Calculated properties

Calculations on InB₃N₄ (P4̄3m, no. 215) with r2SCAN+D4 yield a ν_H of 0.275, a calculated Vickers hardness (empirical relation) of 22.65 GPa, a longitudinal sound speed in the polycrystalline material of 9.582 km s⁻¹, a S-wave velocity of the polycrystalline material of 5.339 km s⁻¹ and a θ_D from the mean sound velocity of 884.2 K.
Calculations on Cs₂Te (Fm3̄m, no. 225) with DFT (LDA) yield a ν_H of 0.365, a longitudinal sound speed in the polycrystalline material of 2.151 km s⁻¹, a S-wave velocity of the polycrystalline material of 0.991 km s⁻¹ and a θ_D from the mean sound velocity of 88.15 K.
With vdW-DF-cx, we obtain for CsCl-type MnV a ν_H of 0.288, a longitudinal sound speed in the polycrystalline material of 7.784 km s⁻¹, a S-wave velocity of the polycrystalline material of 4.249 km s⁻¹ and a θ_D from the mean sound velocity of 624.8 K.
Calculations on Mg3GaN (Pm-3m) with DFT (r2SCAN) yield a ν_H of 0.209, a longitudinal sound speed in the polycrystalline material of 6.972 km s⁻¹, a S-wave velocity of the polycrystalline material of 4.229 km s⁻¹ and a θ_D from the mean sound velocity of 559.7 K.
With PET-OMat-S (machine-learned potential), we obtain for NbCa₃O₄ (Pm3̄m, no. 221) a ν_H of 0.203, a longitudinal sound speed in the polycrystalline material of 6.924 km s⁻¹, a S-wave velocity of the polycrystalline material of 4.225 km s⁻¹ and a θ_D from the mean sound velocity of 585.5 K.
With DFT (LDA), we obtain for rock-salt BaSe (Fm-3m) a ν_H of 0.269, a longitudinal sound speed in the polycrystalline material of 3.826 km s⁻¹, a S-wave velocity of the polycrystalline material of 2.151 km s⁻¹ and a θ_D from the mean sound velocity of 219.6 K.
Calculations on fluorite-type BaBr₂ (Fm3̄m, no. 225) with DFT-PBE yield a ν_H of 0.334, a longitudinal sound speed in the polycrystalline material of 2.949 km s⁻¹, a S-wave velocity of the polycrystalline material of 1.474 km s⁻¹ and a θ_D from the mean sound velocity of 145.0 K.
With DFT-PBE, we obtain for NbFeSb (F-43m) a ν_H of 0.293, a longitudinal sound speed in the polycrystalline material of 5.649 km s⁻¹, a S-wave velocity of the polycrystalline material of 3.058 km s⁻¹ and a θ_D from the mean sound velocity of 390.5 K. As measured, it has a Debye temperature of 375 K (polycrystal, calorimetric, C/T vs T² fit below 11 K).
With DFT-PBE, we obtain for zinc-blende GaP (F-43m) a ν_H of 0.224, a calculated Vickers hardness (empirical relation) of 7.725 GPa, a longitudinal sound speed in the polycrystalline material of 6.012 km s⁻¹, a S-wave velocity of the polycrystalline material of 3.584 km s⁻¹ and a θ_D from the mean sound velocity of 428.2 K. Experimentally, it has a Poisson's ratio of 0.307 (zincblende), a Knoop hardness of 9.45 GPa (25 g load, varies by ±1550 MPa with indenter orientation), a longitudinal speed of sound of 6.32 km/s (298 K), a transverse speed of sound of 3.75 km/s and a Debye temperature of 435 K.
Calculations on TaBaO₃ (Pm3̄m, no. 221) with DFT (LDA) yield a ν_H of 0.285, a longitudinal sound speed in the polycrystalline material of 6.209 km s⁻¹, a S-wave velocity of the polycrystalline material of 3.406 km s⁻¹ and a θ_D from the mean sound velocity of 476.6 K.
Calculations on Zr₂SrBaO₆ (Fm3̄m, no. 225) with DFT (LDA) yield a ν_H of 0.256, a longitudinal sound speed in the polycrystalline material of 7.266 km s⁻¹, a S-wave velocity of the polycrystalline material of 4.164 km s⁻¹ and a θ_D from the mean sound velocity of 569.8 K.
With optB88-vdW, we obtain for AgCs₂AsBr₆ (Fm3̄m, no. 225) a ν_H of 0.308, a longitudinal sound speed in the polycrystalline material of 3.093 km s⁻¹, a S-wave velocity of the polycrystalline material of 1.630 km s⁻¹ and a θ_D from the mean sound velocity of 168.0 K.
Calculations on TaCu₃Se₄ (P4̄3m, no. 215) with r2SCAN+rVV10 yield a ν_H of 0.241, a longitudinal sound speed in the polycrystalline material of 3.429 km s⁻¹, a S-wave velocity of the polycrystalline material of 2.003 km s⁻¹ and a θ_D from the mean sound velocity of 235.7 K.
With SCC-DFTB (tight binding), we obtain for diamond cubic Si (Fd-3m) a ν_H of 0.238, a calculated Vickers hardness (empirical relation) of 9.355 GPa, a longitudinal sound speed in the polycrystalline material of 8.869 km s⁻¹, a S-wave velocity of the polycrystalline material of 5.198 km s⁻¹ and a θ_D from the mean sound velocity of 628.6 K. In the lab, it shows a Poisson's ratio of 0.23 (substrate, approximate), a Vickers hardness of 12 GPa, a longitudinal speed of sound of 8.97 km/s, a transverse speed of sound of 5.32 km/s (298 K, quasi-isotropic) and a Debye temperature of 645 K (compiled low-temperature limit).
With DFT-PBE, we obtain for Al₄RhCo₃ (Im3̄m, no. 229) a ν_H of 0.255, a longitudinal sound speed in the polycrystalline material of 7.009 km s⁻¹, a S-wave velocity of the polycrystalline material of 4.018 km s⁻¹ and a θ_D from the mean sound velocity of 578.1 K.
With WC, we obtain for MgTe (F4̄3m, no. 216) a ν_H of 0.358, a longitudinal sound speed in the polycrystalline material of 3.697 km s⁻¹, a S-wave velocity of the polycrystalline material of 1.740 km s⁻¹ and a θ_D from the mean sound velocity of 181.1 K.
With revTPSS, we obtain for cubic TiPbO₃ a ν_H of 0.270, a longitudinal sound speed in the polycrystalline material of 6.314 km s⁻¹, a S-wave velocity of the polycrystalline material of 3.546 km s⁻¹ and a θ_D from the mean sound velocity of 510.1 K. As measured, TiPbO3 (perovskite, P4mm) has a Poisson's ratio of 0.2 (ceramic, approximate). As measured, TiPbO3 (P4mm) has a Debye temperature of 337 K (polycrystal, calorimetric, specific heat).
With DFT-PBEsol, we obtain for ZrBaO₃ (Pm3̄m, no. 221) (on the lattice of BaMoO3) a ν_H of 0.284, a longitudinal sound speed in the polycrystalline material of 7.976 km s⁻¹, a S-wave velocity of the polycrystalline material of 4.381 km s⁻¹ and a θ_D from the mean sound velocity of 614.6 K. When unstrained ZrBaO3 (Pm-3m) is measured, the Poisson's ratio is 0.31 and the Debye temperature is 544 K (from elastic constants, ultrasonic pulse echo).
With DFT (LDA), we obtain for ZB InP a ν_H of 0.294, a calculated Vickers hardness (empirical relation) of 5.121 GPa, a longitudinal sound speed in the polycrystalline material of 4.887 km s⁻¹, a S-wave velocity of the polycrystalline material of 2.641 km s⁻¹ and a θ_D from the mean sound velocity of 300.6 K. In the lab, it shows a Poisson's ratio of 0.369 (zincblende, single crystal, 300 K, stress and transverse strain within {111} plane, from measured elastic constants, ultrasonic wave velocities), a Knoop hardness of 535 kgf/mm² (sphalerite, H15 load), a longitudinal speed of sound of 5.13 km/s (zincblende, 300 K), a transverse speed of sound of 3.08 km/s and a Debye temperature of 425 K (quoted as acoustic-phonon Debye temperature, approximate).
With DFT (r2SCAN), we obtain for zincblende ScN a ν_H of 0.357, a longitudinal sound speed in the polycrystalline material of 7.909 km s⁻¹, a S-wave velocity of the polycrystalline material of 3.732 km s⁻¹ and a θ_D from the mean sound velocity of 511.9 K. In the lab, ScN (Fm-3m) shows a Debye temperature of 721 K.
Calculations on Pt (Fm3̄m, no. 225) with vdW-DF2 yield a ν_H of 0.415, a longitudinal sound speed in the polycrystalline material of 3.165 km s⁻¹, a S-wave velocity of the polycrystalline material of 1.208 km s⁻¹ and a θ_D from the mean sound velocity of 157.5 K. When Pt (Fm-3m) is measured, the Poisson's ratio is 0.39 (298 K, annealed), the longitudinal speed of sound is 4.08 km/s (polycrystal), the transverse speed of sound is 1730 m/s (293 K) and the Debye temperature is 230 K (moderate-temperature value).
Calculations on OsCa₂H₆ (Fm3̄m, no. 225) with DFT-PBE yield a ν_H of 0.218, a longitudinal sound speed in the polycrystalline material of 4.867 km s⁻¹, a S-wave velocity of the polycrystalline material of 2.924 km s⁻¹ and a θ_D from the mean sound velocity of 438.7 K.
Calculations on AgKGeF₆ (F4̄3m, no. 216) with PBE+D3(BJ) yield a ν_H of 0.385, a longitudinal sound speed in the polycrystalline material of 3.869 km s⁻¹, a S-wave velocity of the polycrystalline material of 1.675 km s⁻¹ and a θ_D from the mean sound velocity of 217.5 K.
Calculations on rocksalt InN (Fm3̄m, no. 225) (on the lattice of ZrN) with DFT-PBEsol yield a ν_H of 0.275, a longitudinal sound speed in the polycrystalline material of 6.688 km s⁻¹, a S-wave velocity of the polycrystalline material of 3.723 km s⁻¹ and a θ_D from the mean sound velocity of 542.1 K. Experiment gives unstrained InN (P63mc) a Debye temperature of 660 K (calorimetric, fit over narrow temperature range, heat capacity Debye fit).